r2SCAN+D3(BJ) gives trigonal ScInGaN3 (P3m1, no. 156) a computed widest gap near the Fermi level of 1.259 eV and a computed gap between filled and empty levels of 1.259 eV.
DFT-HSE06 gives a boron dopant on a zinc site in ZnHgCd2Te4 (Amm2, no. 38) (site fraction 1/4) a computed widest gap near the Fermi level of 0.857 eV and a computed gap between filled and empty levels of 0.000 eV.
DFT-r2SCAN predicts that a nanosheet of SbSeCl has a computed widest gap near the Fermi level of 1.571 eV and a computed gap between filled and empty levels of 1.571 eV.
DFT-HSE06 gives Pb_{Cu} in trigonal BaCu2GeSe4 (P3_121, no. 152) (1 in 6) a computed widest gap near the Fermi level of 0.829 eV and a computed gap between filled and empty levels of 0.000 eV. In experiments on undoped BaCu2GeSe4 (P3121), the band gap is 1.88 eV (powder).
MN12-SX gives SiGe (Amm2) (under +1.5% of biaxial strain in the (10-10) plane) a computed widest gap near the Fermi level of 0.611 eV and a computed gap between filled and empty levels of 0.611 eV. When Si0.5Ge0.5 (alloy, amorphous) is measured, the optical gap is 1.45 eV (film, hydrogenated a-Si,Ge:H, about 50 at.% Ge, glow discharge, Tauc plot).
DFT-PBEsol predicts that a neutral In-on-Sc antisite (site 4 of 4) in Sc4In2AlN7 (Imm2) (28-atom cell) has a computed widest gap near the Fermi level of 1.454 eV and a computed gap between filled and empty levels of 1.454 eV.
DFT-HSE06 predicts that Pb_{In} in monoclinic Ba3In2As4 (C2/m, no. 12) (1 in 6) has a computed widest gap near the Fermi level of 0.449 eV and a computed gap between filled and empty levels of 0.000 eV.
DFT-HSE06 predicts that a neutral O vacancy (site 2 of 2) in MgGa2HfO6 (R3) (40-atom cell) has a computed widest gap near the Fermi level of 4.028 eV and a computed gap between filled and empty levels of 4.028 eV.
mBEEF gives Se_{Te} in tetradymite (Bi2Te2S) (1 in 14) a computed widest gap near the Fermi level of 0.568 eV and a computed gap between filled and empty levels of 0.568 eV. Experimentally, undoped Bi2Te2S (R-3m) has a band gap of 0.22 eV (polycrystal, from the Seebeck coefficient against temperature).
DFT-HSE06 gives neutral O_{i} in monoclinic La2MnNiO6 (40-atom cell) a computed widest gap near the Fermi level of 2.706 eV, a computed gap between filled and empty levels of 2.706 eV, a net spin moment of the cell of 20 μB and a largest spin moment on one atom of 2.812 μB. Experimentally, undoped La2MnNiO6 (monoclinic B-site ordered double perovskite, P21/c) has a band gap of 1.42 eV (ceramic, UV-visible absorption).
DFT-PBEsol predicts that Si_{Ga} in orthorhombic ScGaAl2N4 (Cmmm, no. 65) (1 in 4) (remark: doubtful) has a computed widest gap near the Fermi level of 1.819 eV.
r2SCAN+rVV10 gives trigonal Sr3SeTe2 (P-3m1, no. 164) a computed widest gap near the Fermi level of 2.083 eV and a computed gap between filled and empty levels of 2.083 eV.